Calculated properties

At the DFT (PBE) level, β-FeB (ferromagnetic) shows a volume of 8.0 Å³ per atom. In the lab, FeB (Pnma) shows a volume of 8.23 Å³/atom (300 K, diffraction). According to DFT (PBEsol), Ti2NbN3 [I4/mmm] (ε_biax = +2.25% in the (001) plane) has a volume of 10.1 Å³ per atom. At the DFT (PBEsol) level, ordered KCl0.5Br0.5 [R-3m] (ε_biax = +1.5% in the (0001) plane) shows a volume of 32.8 Å³ per atom. At the PBE+D3(BJ) level, Mg2ZnCl6 [C2/m] (ε_biax = +2% in the (001) plane) shows a volume of 22.4 Å³ per atom. At the rigid-ion Morse (force field) level, Ba2Zr2Ti3O12 [R-3] shows a volume of 13.3 Å³ per atom. According to DFT-LDA, InF3 [R-3c] (under 12 GPa pressure) has a volume of 11.5 Å³ per atom. In the lab, InF3 (R-3c) at ambient pressure shows a volume of 15.19 Å³/atom (diffraction). According to r2SCAN meta-GGA, NbSi3C2Ge2 [Cmm2] has a volume of 15.6 Å³ per atom. At the r2SCAN meta-GGA level, ordered GeS0.5Se1.5 [C2] (ε_biax = +2.4% in the (001) plane) shows a volume of 27.8 Å³ per atom. At the SevenNet-0 (machine-learned potential) level, AgAl [P-6m2] (-2% biaxial strain in the (0001) plane) shows a volume of 16.7 Å³ per atom. In experiments on unstrained AgAl (R-3m), the volume is 17.18 Å³/atom (diffraction). At the DFT (PBEsol) level, beta-Sn3N4 [P63/m] shows a volume of 16.6 Å³ per atom. According to DFT (PBE), Sn2GeC [P-4m2] has a volume of 22.5 Å³ per atom. According to rigid-ion Morse (force field), SrCaTi2O6 [Cmcm] has a volume of 11.7 Å³ per atom.